Calculated properties

YAlN2 (R-3m) / PET-MAD-S 1.6 (machine-learned potential) (remark: without LO-TO splitting) / ω_max(Γ) 690 cm^-1
ZnCdSn2O6 (Cm), -2.25% uniaxial strain along [001] / PBE0@PBE / calculated direct gap Eg,dir 3.216 eV
MgPb3Se2Te2 (P3m1, no. 156) / hybrid DFT (HSE06) / calculated band-gap energy 1.1 eV
W6Mo (Fmmm), +1.5% uniaxial strain along [010] / GFN1-xTB (tight binding) / average volume per atom 17 Å3/atom
Cd2SSe (Pmc21) / PBE+D3(BJ) / average volume per atom 27 Å3/atom
PbSe2Te2Zn3 (Pm, no. 6) / SevenNet-l3i5 (machine-learned potential) / ΔEf -0.5 eV/atom
BN (F-43m) / DFT-PBE / calculated direct gap Eg,dir 8.778 eV [measured: BN (hexagonal (h-BN), P63/mmc): smallest direct gap = 6.4 eV (film, 300 K, photocurrent spectroscopy)]
YSc4InN6 (Amm2), +2.4% biaxial strain in the (001) plane / DFT (r2SCAN) / strain energy 9.624 meV/atom / half-trace of the in-plane stress tensor (compression negative) 4.452 GPa
LiMn3NaO6 (C2, no. 5), under uniaxial strain of +2% in the [100] direction / DFT-PBEsol / maximum first-shell Mn–neighbour separation r_max 2.221 Å / mean transverse normal strain -0.347 %
N2SiZn (R3m, no. 160) / DFT-PBEsol / calculated direct gap Eg,dir 0.606 eV
CGe4Si3 (Pm, no. 6) / revTPSS / ΔEf 0.3 eV/atom
MgNSbSi (P3m1, no. 156), under uniaxial strain of -1% in the [0001] direction / RPBE / calculated direct gap Eg,dir 0.281 eV
ordered W0.5Mo0.5S0.5Se1.5 (P3m1, no. 156), +2% biaxial strain parallel to (0001), zero out-of-plane strain / PBE+D3(BJ) / calculated direct gap Eg,dir 1.258 eV
Rb2Ca2Cl5Br (Cmmm), on the lattice of Cs2Ca2Cl5Br / PET-MAD-S 1.6+D3(BJ) (machine-learned potential) / lowest optical-branch frequency at the BZ center (negative for an imaginary mode) -73.97 cm^-1
ordered LiTa0.5Nb0.5O3 (R-3, no. 148), under uniaxial strain of +4.5% in the [0001] direction / DFT-PBEsol / calculated direct gap Eg,dir 2.727 eV
AlGa2In3P6 (P31m, no. 157), -2% (0001) biaxial strain / PBE+D4 (remark: doubtful) / effective mass of electrons 0.12 m_0
Bi8Te9 (R-3m, no. 166), under uniaxial strain of +0.75% in the [11-20] direction / PBE+D3(BJ) / average volume per atom 34 Å3/atom [measured: unstrained Bi8Te9 (R-3m): volume = 34.02 Å³/atom (diffraction)]
Al2B2N3Sb (Amm2, no. 38) / revPBE / near-Fermi-level density of states (DOS, window half-width ≈ 0.2 eV) 0.173 states/eV per atom
wurtzite CuI, +1.6% uniaxial deformation along [0001], cell otherwise fixed / WC / strain energy 1.700 meV/atom / σ (uniaxial, tension positive) 1.312 GPa
TiVW (Imma) / PET-OMat-S (machine-learned potential) / B0 170 GPa
LiZn (Pm-3m, no. 221) / PET-OMat-S (machine-learned potential) / G_Hill 18.12 GPa / Hill-averaged Young's modulus 46.37 GPa / ΔE relative to Fd-3m 58.41 meV/atom / Poisson's ratio νH in the Hill approximation 0.280
O2SnZn (P21/m, no. 11) / PBE+D3(BJ) / ΔEf -1.2 eV/atom
Mg6S7Zn (R-3m, no. 166), under uniaxial strain of +1% in the [0001] direction / PET-OMat-S+D3(BJ) (machine-learned potential) / average volume per atom 17 Å3/atom
WMoO6 (Cmm2) / DFT-PBE / calculated band-gap energy 1.2 eV
C2SiTi (P3m1, no. 156), +2% (0001) biaxial strain / DFT (LDA) / strain energy 7.549 meV/atom / half-trace of the in-plane stress tensor (compression negative) 5.526 GPa
calcite-type GaBO3 (R-3c) / DFT (r2SCAN) / lowest optical-branch frequency at the BZ center (negative for an imaginary mode) 232.3 cm^-1
RbO4Cl (F-43m) / PBE0@PBE / calculated direct gap Eg,dir 7.798 eV
BaO6PbZr2 (Pmm2, no. 25) / SevenNet-0 (machine-learned potential) / ΔEf -2.9 eV/atom
ordered Cd0.5Zn0.5Ga2O4 (F-43m, no. 216) / DFT-PBEsol / lowest optical-branch frequency at the BZ center (negative for an imaginary mode) 125.8 cm^-1 / average electronic part of the relative permittivity 4.388 / static refractive index n(0) averaged over directions 2.095 / birefringence n∥ − n⊥ relative to the optic axis 0.000
MoO12Re3 (Im-3m, no. 229) / DFT (LDA) / D_calc 6.641 g/cc / nearest-neighbor distance averaged over all atoms 1.872 Å / unit cell dimension a 7.509 Å / first-shell ⟨d⟩ at the Re site 1.873 Å
PbSnTe2 (R-3m, no. 166) / DFT-PBE / G_Hill 25.92 GPa / Hill-averaged Young's modulus 63.81 GPa / elastic stiffness coefficient c11 72.54 GPa / elastic stiffness coefficient c12 16.64 GPa / elastic stiffness coefficient c13 29.26 GPa
cubic AsB (F-43m, no. 216) / DFT (r2SCAN) / average volume per atom 14 Å3/atom [measured: volume = 13.63 Å³/atom (diffraction)]